{"compound": "SmNbO4", "space_group": "C2/c", "system": "r2SCAN+rVV10 optimized structure", "method": "r2SCAN", "electronic permittivity": 4.49}
{"compound": "Ba9SrTi10O30", "space_group": "P4", "method": "RPBE", "electronic permittivity": 5.38}
{"compound": "wurtzite AlN", "space_group": "P63mc", "method": "PBEsol", "electronic permittivity": 4.57, "expt.": "electronic permittivity 4.6"}
{"compound": "BaTi5O11", "space_group": "P21/c", "method": "LDA", "electronic permittivity": 6.02}
{"compound": "ZnTa2O6", "space_group": "P42/mnm", "method": "RPBE", "electronic permittivity": 5.50}
{"compound": "BaGa2Ge2O8", "space_group": "P21/c", "method": "r2SCAN+D3", "electronic permittivity": 2.90}
{"compound": "fluorite-type SrCl2", "space_group": "Fm-3m", "method": "HSE06+D3", "electronic permittivity": 2.78, "expt.": "electronic permittivity 2.72 (fluorite)"}
{"compound": "bismuthinite (Bi2S3)", "space_group": "Pnma", "system": "on the r2SCAN+rVV10 structure", "method": "r2SCAN", "electronic permittivity": 11.9, "expt.": "electronic permittivity 10.9 (orthorhombic)"}
{"compound": "1:2 ordered perovskite Ba3MgNb2O9", "method": "LDA", "electronic permittivity": 4.94}
{"compound": "rock salt KBr", "method": "revPBE", "electronic permittivity": 2.36, "expt.": "electronic permittivity 2.3"}
{"compound": "Ruddlesden-Popper Sr2TiO4", "space_group": "I4/mmm", "method": "BLYP", "electronic permittivity": 4.90, "expt.": "electronic permittivity 4.5 (powder, infrared reflectivity fit)"}
{"compound": "β-Ga2O3", "system": "r²SCAN-relaxed geometry", "method": "r2SCAN with independent particles and HSE06's gap", "electronic permittivity": 3.47, "expt.": "electronic permittivity 3.61"}
{"compound": "Sr2CuO2Br2", "space_group": "I4/mmm", "system": "r2SCAN+rVV10 optimized structure", "method": "r2SCAN+rVV10 with independent particles and r2SCAN+rVV10's gap", "electronic permittivity": 5.55}
{"compound": "ZrSiO4", "space_group": "I41/amd", "method": "r2SCAN0", "electronic permittivity": 3.52, "expt.": "electronic permittivity 3.84 (zircon, above 10^12 Hz)"}
{"compound": "sillenite-type Bi12GeO20", "method": "PBE+D3", "electronic permittivity": 6.37}
{"compound": "cubic GaSb", "method": "HSE06+D3", "electronic permittivity": 13.2, "expt.": "electronic permittivity 14.44 (300 K, reflectance and oscillator fit)"}
{"compound": "KVO3", "space_group": "Pbcm", "method": "r2SCAN", "electronic permittivity": 3.15}
{"compound": "La2MgTiO6", "space_group": "P21/c", "method": "RPBE", "electronic permittivity": 5.14}
{"compound": "rock-salt NaBr", "space_group": "Fm-3m", "method": "revPBE+D3", "electronic permittivity": 2.86, "expt.": "electronic permittivity 2.6"}
{"compound": "phenacite (Be2SiO4)", "method": "revPBE", "electronic permittivity": 2.86}
{"compound": "Ag2Mo2O7", "space_group": "P-1", "method": "PBE", "remark": "it relaxed far from the starting structure", "electronic permittivity": 5.85}
{"compound": "Ca3ZrSi2O9", "space_group": "P21/c", "method": "HSEsol", "electronic permittivity": 3.02}
{"compound": "normal spinel MgAl2O4", "system": "structure relaxed with r2SCAN+D4", "method": "r2SCAN", "electronic permittivity": 2.90, "expt.": "electronic permittivity 2.96 (square of refractive index)"}
{"compound": "monazite SmPO4", "method": "HSEsol", "electronic permittivity": 3.22}